Compound & Symmetry & System & Method & Remark & Result & lab value \\
\hline
Y$_2$HfTi$_3$Ir$_4$ & C222 & under uniaxial strain of +1.6% in the [100] direction & GGA-PBEsol & without LO-TO splitting & highest zone-center phonon 323 cm-1 & - \\
LaZn2Al2 & I4/mmm & - & PET-OMat-S (machine-learned potential) & - & formation energy -0.46 eV/atom & - \\
Au$_2$Ag$_2$SnSb & I4mm & - & SOGGA11 & - & theoretical band gap 0.00 eV & - \\
rock-salt zinc(II) oxide & Fm$\bar{3}$m & [111] axis strained by -1.5%, remaining dimensions unchanged & vdW-DF-cx & - & energy relative to the unstrained cell 1.978 meV/atom; uniaxial stress, positive in tension -3.761 GPa & - \\
Bi$_2$AsSeS & C2/m & - & r2SCAN meta-GGA & doubtful & electron effective mass 0.20 m_e & - \\
WNi4 & I4/m & -1.2% uniaxial strain along [110] & PET-OMAD-S (machine-learned potential) & without LO-TO splitting & highest zone-center phonon 263 cm-1 & - \\
NiSiP$_2$ & P$\bar{4}$m2 & - & HISS & - & density of states within about 0.2 eV of the Fermi level 0.246 states/eV per atom; mean Fermi velocity 7.002 10⁵ m/s & - \\
ScGe2TaO8 & I-4 & - & GGA-PBEsol & - & theoretical smallest direct gap 3.575 eV & - \\
CdAl4P4Se & R3m & - & HSE06 hybrid DFT & - & theoretical band gap 2.26 eV & - \\
Ti2AgAl3 & Cmmm & -0.75% biaxial strain in the (010) plane & EAM (force field) & doubtful: it relaxed to a cell whose proportions differ from the given one's by over 8% & lowest optical phonon at the zone centre (negative if imaginary) 97.51 cm⁻¹ & - \\
HfZrMo$_2$Si$_2$ & Cm & - & r²SCAN+SOC & - & volume 16.5 Å³/atom & - \\
lead sulphide (PbS) & R3m & - & r2SCAN meta-GGA & - & volume 31.9 Å³/atom & PbS (Fm-3m): volume 25.91 Å³/atom (150 K, diffraction) \\
Al$_5$N$_2$AsSb$_2$ & Cm & - & HSE06 hybrid DFT & - & density of states within about 0.2 eV of the Fermi level 0.088 states/eV per atom & - \\
Ta2Pd & P4/nmm & - & MS-PBEl & - & volume 16.7 Å³/atom & - \\
CaTlO$_6$Br & P312 & with the lattice vectors of CaTlO$_6$I & PBEsol+D3(BJ) & doubtful & mean electronic relative permittivity 4.692; long-wavelength refractive index (mean over directions) 2.166 & - \\
VBiO$_5$ & C2/c & (001) plane strained biaxially by +1.5%, remaining dimensions unchanged & GGA-PBEsol & - & energy relative to the unstrained cell 2.385 meV/atom; mean in-plane stress, positive in tension 1.606 GPa & - \\
BaCrF$_6$ & R$\bar{3}$m & (0001)-plane biaxial strain: -0.5% & r2SCAN meta-GGA & doubtful: the run may have ended in a false, metastable or unconverged electronic or spin state & density of states within about 0.2 eV of the Fermi level 0.631 states/eV per atom; spin polarisation near the Fermi level 100 % & - \\
hcp metallic rhodium & P6$_3$/mmc & at p = 8 GPa & DFT-LDA & - & volume 13.0 Å³/atom & Rh (Fm-3m) at ambient pressure: volume 13.75 Å³/atom (diffraction) \\
Sr2PtH4 & I4/mmm & -2% biaxial strain in the (001) plane & optB88-vdW & - & lowest optical phonon at the zone centre (negative if imaginary) 88.93 cm⁻¹ & - \\
Cd3MgSeTe3 & Pmm2 & - & PET-OMAD-S (machine-learned potential) & - & volume 32.4 Å³/atom & - \\
gallium(III) nitride (GaN) & P6$_3$/mmc & - & RPA@r²SCAN & - & formation energy -0.01 eV/atom & GaN (P63mc): formation enthalpy -0.85 eV/atom \\
TiTa$_2$W & C2 & - & optB86b-vdW & - & density of states within about 0.4 eV of the Fermi level 1.125 states/eV per atom & - \\
ScZrSnC & P-3m1 & - & HSE06 hybrid DFT & - & formation energy -0.88 eV/atom & - \\
palladium(IV) fluoride (PdF$_4$) & Fdd2 & (001)-plane biaxial strain: +0.8% & r²SCAN+D3(BJ)-ATM & - & theoretical band gap 1.28 eV & - \\
ordered BaSe$_{0.8}$Te$_{0.2}$ & Immm & - & r2SCAN meta-GGA & - & lowest optical phonon at the zone centre (negative if imaginary) 46.48 cm⁻¹; mean lattice thermal conductivity at 300 K 4.194 W/(m K); mean lattice thermal conductivity at 300 K with a single isotope of each element 4.251 W/(m K) & - \\
PbWF6 & R-3 & - & vdW-DF & - & bulk modulus 29 GPa & - \\
ordered AlP$_{0.5}$Sb$_{0.5}$ & R3m & - & HSE06 hybrid DFT & - & theoretical smallest direct gap 1.241 eV & - \\
ordered Ga$_{0.5}$Al$_{0.5}$N & P4/nmm & at p = 2 GPa & HSE06 hybrid DFT & - & theoretical band gap 3.45 eV & - \\
FeTaF6 & Fm-3m & +2% uniaxial strain along [001] & GGA-PBEsol & - & volume 16.4 Å³/atom & - \\
MgGaTlSe$_2$Te$_2$ & C2 & applied [001]–[010] shear of +3% & HSE06 hybrid DFT & - & theoretical smallest direct gap 1.289 eV; energy relative to the unstrained cell 1.660 meV/atom; shear stress 0.572 GPa & - \\
Cu$_2$Ir & Cmcm & - & r²SCAN+SOC & - & formation energy 0.13 eV/atom & - \\
K2PbSTe & P21/m & +3.6% shear strain between [100] and [010] & HSE06 hybrid DFT & - & theoretical band gap 1.66 eV & - \\